First-principles data

[DFT (PBEsol)] aluminium monoxycarbide (P-6m2), (11-20) surface plane, 6.9 Å film: specific surface energy = 1.32 J m⁻²
[DFT (PBEsol)] ZrSiC2 (P3m1): ΔH_f = -0.04 eV atom⁻¹
[MS2] NbS2I2, substitutional Te impurity at the I site in a sheet, 25% Te: total magnetic moment per cell = 1 μB, largest on-site spin moment = 0.295 μB
[r²SCAN+SOC] GeTe, (10-10) film, about 7 Å thick, with Se for the outermost Te: ionisation energy = 4.76 eV
[DFT (PBEsol)] GaIn4PAs4 (Imm2): ΔH_f = -0.20 eV atom⁻¹
[PET-OMAD-S+D3(BJ) (machine-learned potential)] Cd2CaP2 (P-3m1): V/N = 20.7 A^3/atom; vs expt.: volume 22.28 Å³/atom (diffraction)
[HSE06@PBE] LiOH (P4/nmm), sheet, 2 layers: theoretical VBM–CBM gap = 5.56 eV
[hybrid DFT (HSE06)] Ga2FeMnF10 (C2/m): net magnetic moment μ = 0.64 μ_B/atom